RPA@PBEsol gives HfMnF6 [R-3] (remark: doubtful: it includes the strain energy of another functional's geometry) a formation energy of -3.45 eV/atom. SCAN+rVV10 gives Ga2AuAgSe4 [I-4] (remark: doubtful: it includes the strain energy of another functional's geometry) a formation energy of -0.38 eV/atom. MACE-MPA-0 (machine-learned potential) gives Mn2Fe4Al5Sn [Imm2] a formation energy of -0.09 eV/atom. LAK predicts that LaHBrI [R3m] (remark: doubtful: it includes the strain energy of another functional's geometry) has a formation energy of -1.79 eV/atom. SevenNet-0 (machine-learned potential) gives Rh2W [Cmcm] a formation energy of -0.35 eV/atom. r2SCAN+rVV10 gives Rb4IrO4 [C2/m] a formation energy of -1.38 eV/atom. optB86b-vdW predicts that Zn2CdMg2Se5 [I-4m2] has a formation energy of -0.88 eV/atom. RPA@r2SCAN gives Sn2C [Fm-3m] a formation energy of 1.39 eV/atom. HSE06 gives cadmium hafnate [R3c] a formation energy of -2.59 eV/atom. RPA@r2SCAN gives NiPt3Mo2 [P-6m2] (remark: doubtful: it includes the strain energy of another functional's geometry) a formation energy of -0.14 eV/atom. LDA predicts that AuAgPt2 [P2/m] has a formation energy of -0.03 eV/atom. AM05 predicts that Ni5Zr [Cmmm] (remark: doubtful: it includes the strain energy of another functional's geometry) has a formation energy of -0.27 eV/atom. Measurements on Ni5Zr (F-43m) find a formation enthalpy of -209.9 kJ/mol (powder, calorimetry).